Calculated properties

- zinc blende aluminum arsenide (#216), (1 1 0) surface, 10.1 Å thick film: PBEsol valence band maximum below the vacuum level 5.36 eV; vs expt.: AlAs (F-43m): ionisation energy 6 eV
- BN (Fmm2), sheet, 1 layer: rev-vdW-DF2 valence band maximum below the vacuum level 5.97 eV
- potassium hexafluorosilicate (K2SiF6), film, in (110) orientation,, about 12 Å thick, with hydrogen in place of the outermost fluorine: PBE valence band maximum below the vacuum level 5.85 eV
- CaH2O2, neutral O monovacancy (V(O)) in a sheet, periodic cell with 35 atoms: r2SCAN (remark: doubtful) valence band maximum below the vacuum level 4.80 eV
- PtSe2, sheet: WC valence band maximum below the vacuum level 5.74 eV
- GaAl5As6 (#157), (10-10) surface, 12.1 Å thick film: r2SCAN+D3(BJ)-ATM valence band maximum below the vacuum level 5.61 eV
- wurtzite ZnO (P63mc), (10-10) surface, 11.4 Å film: PW91 valence band maximum below the vacuum level 5.90 eV; vs expt.: ionisation energy 8 eV ((10-10) face)
- ZnCd2S3 (#156), (11-20) surface, 8.1 Å thick film: PBE valence band maximum below the vacuum level 6.04 eV
- GaScN2 (#166), (10-10) surface, 5.4 Å thick film: PBE valence band maximum below the vacuum level 3.49 eV
- Zn2SeTe (#160), (11-20) surface, 8.4 Å thick film: PBE valence band maximum below the vacuum level 5.45 eV
- GaAlTeSe, two-dimensional structure: PBEsol+D3(BJ) (remark: doubtful) valence band maximum below the vacuum level 5.09 eV
- indium monosulfide (InS) (#160), two-dimensional structure, 1-layer: LAK valence band maximum below the vacuum level 6.79 eV